Calculated properties

| crystal | symmetry | system | functional | remark | result | expt. |
|---|---|---|---|---|---|---|
| PbTe₃ | P4/nmm | - | HSE | - | density of states within about 0.2 eV of the Fermi energy 0.417 states/eV per atom | - |
| CdInPS | R3m | (112̄0)-oriented surface, 4.1 Å film | HSE03 | - | calculated Eg^dir 2.668 eV | - |
| In₄MgO₈Zn | R3m | - | LDA | - | calculated maximum bandgap in the neighbourhood of the Fermi energy 1.213 eV; calculated occupied-unoccupied gap 1.213 eV | - |
| Rb₂S₃Si | C2/m | - | PBE0 | - | calculated maximum bandgap in the neighbourhood of the Fermi energy 4.688 eV; calculated occupied-unoccupied gap 4.688 eV | - |
| MgScZn₃ | Cmcm | - | MACE-MPA-0 (machine-learned potential) | - | polycrystalline shear modulus in the Voigt-Reuss-Hill approximation 39.19 GPa; Young's modulus (Voigt–Reuss–Hill average) 97.21 GPa; VRH Poisson's ratio 0.240; longitudinal sound speed in the polycrystalline material 4.802 km/s; polycrystalline transverse sound velocity 2.808 km/s; ΘD (elastic) 355.5 K | - |
| NbO₆Sr₂V | C2/m | La on the Sr site, 1 in 6 | r²SCAN | doubtful | energy of substitution -0.88 eV | - |
| Hf₃S₃Se₂Te | Cm | two-dimensional crystal, 1 layer | rev-vdW-DF2 | - | formation energy per atom -1.36 eV atom⁻¹ | - |
| In₃Te | Pnma | - | LDA | doubtful: it includes the strain energy of another functional's geometry | formation energy per atom -0.12 eV atom⁻¹ | - |
| M'-yttrium orthotantalate | P2/c | Pb on the Ta site, 1 in 4 | PBEsol0 | - | calculated maximum bandgap in the neighbourhood of the Fermi energy 3.670 eV; total spin moment per cell 1 μB; maximum atom-resolved spin moment 0.335 μB | YTaO4 (P2/c): optical gap 5.1 eV (at an unstated temperature, from absorption and luminescence, on a powder) |
| KZrTe2 | R3m | (11-20) surface, 8.1 Å film | HISS+SOC | doubtful | calculated Eg^dir 0.477 eV | - |
| Ga₈Se₅Te₃ | - | As on the Se site (site 1 of 5) in a sheet, 10% As | GGA-PBEsol | doubtful | electron affinity χ 5.35 eV | - |
| AsBi₃Te₃ | P2₁/m | (010)-oriented surface, 6.5 Å film | r²SCAN | doubtful: it includes the strain energy of another functional's geometry | specific surface energy 0.36 J/m² | - |
| YCo2AlC | Cmcm | (100) surface, 3.8 Å film | HSE12s | - | work function φ 3.88 eV | - |
| IrNiZr | P2₁/m | - | HSE | - | calculated Eg 0.00 eV | - |
| CuLi₂O₄Rh | P2/m | - | PBEsol+DMFT | - | largest persistent d-electron local moment in the paramagnet 0.606 μB; largest instantaneous d-shell moment m_inst 1.368 μB | - |
| GeSi₂ | Pmna | (001)-oriented surface, 11.0 Å film, hydrogen-capped | LDA | - | calculated Eg^dir 0.824 eV | - |